Computed values

In the lab, SiO2 (quartz, P3121) shows a band gap of 9.0 eV (approximate). DFT (PBEsol) gives orthorhombic tridymite (silica) (space group #20) a computed widest gap near the Fermi level of 5.606 eV and a computed gap between filled and empty levels of 5.606 eV.

HSE06@PBE predicts that a neutral O interstitial in Li2TaNbO6 (space group R3) (40-atom cell) has a computed widest gap near the Fermi level of 4.954 eV and a computed gap between filled and empty levels of 4.954 eV.

HSEsol gives scheelite-type sodium perrhenate a computed widest gap near the Fermi level of 5.107 eV and a computed gap between filled and empty levels of 5.107 eV.

HSE06 hybrid DFT predicts that SnSi5C6 (space group P3m1) has a computed widest gap near the Fermi level of 1.562 eV and a computed gap between filled and empty levels of 1.562 eV.

r2SCAN+rVV10 predicts that a substitutional Sn impurity at the Bi site (site 1 of 2) in ScBi2AlO6 (space group #146) (1 in 6) (remark: doubtful) has a computed widest gap near the Fermi level of 1.054 eV.

HSE06@PBE predicts that O substituting for S in orthorhombic SiS2 (space group Ibam) (1 in 24) has a computed widest gap near the Fermi level of 3.804 eV and a computed gap between filled and empty levels of 3.804 eV.

Measurements on undoped Ga0.25Al0.75As (alloy, F-43m) find a band gap of 2.0 eV (300 K, indirect, Schottky barrier photoresponse). DFT-LDA predicts that a neutral Ga self-interstitial in GaAl3As4 (space group #38) (64-atom cell) has a computed widest gap near the Fermi level of 0.982 eV and a computed gap between filled and empty levels of 0.000 eV.

HSE06 hybrid DFT predicts that MnHfO3 (space group #161) has a computed widest gap near the Fermi level of 4.548 eV, a computed gap between filled and empty levels of 4.548 eV and a largest spin moment on one atom of 4.055 μB.

In experiments on GaAs (F-43m), the band gap is 1.4 eV (zincblende). HSE06@PBE gives gallium arsenide a computed widest gap near the Fermi level of 0.753 eV and a computed gap between filled and empty levels of 0.753 eV.

Experimentally, undoped WMoS4 (alloy, P63/mmc) has a band gap of 1.4 eV (photoluminescence at ambient conditions). B3LYP gives neutral Mo on the S site (next to 3 Mo) in WMoS4 (space group #187) (24-atom cell) a computed widest gap near the Fermi level of 1.472 eV, a computed gap between filled and empty levels of 1.472 eV, a net spin moment of the cell of 2 μB and a largest spin moment on one atom of 2.025 μB.

PBEsol+D3(BJ) predicts that a substitutional F impurity at the O site (next to 2 Al and 2 In) in InAlO3 (space group #155) (1 in 24) has a computed widest gap near the Fermi level of 2.166 eV and a computed gap between filled and empty levels of 0.000 eV.

DFT (PBE) gives Ga substituting for Zn in smithsonite (ZnCO3) (space group R-3c) (1 in 8) a computed widest gap near the Fermi level of 2.838 eV and a computed gap between filled and empty levels of 0.000 eV.

HSE06@PBE gives yttrium orthoaluminate (space group #74) a computed widest gap near the Fermi level of 6.300 eV and a computed gap between filled and empty levels of 6.300 eV.

HSE06@PBE predicts that Sn2GeSiO8 (space group #5) has a computed widest gap near the Fermi level of 4.409 eV and a computed gap between filled and empty levels of 4.409 eV.

Experimentally, In0.5Ga0.5N (alloy, wurtzite, P63mc) has a band gap of 1.75 eV (film, 295 K, optical absorption). HSE06+D3(BJ)-ATM gives Sc substituting for In in InGaN2 (space group R-3m) (1 in 7) a computed widest gap near the Fermi level of 1.860 eV and a computed gap between filled and empty levels of 1.860 eV.

B3LYP gives a substitutional Sn impurity at the Ti site in Ti3MnO8 (space group #186) (1 in 6) a computed widest gap near the Fermi level of 3.833 eV, a computed gap between filled and empty levels of 3.833 eV, a net spin moment of the cell of 6 μB and a largest spin moment on one atom of 2.975 μB.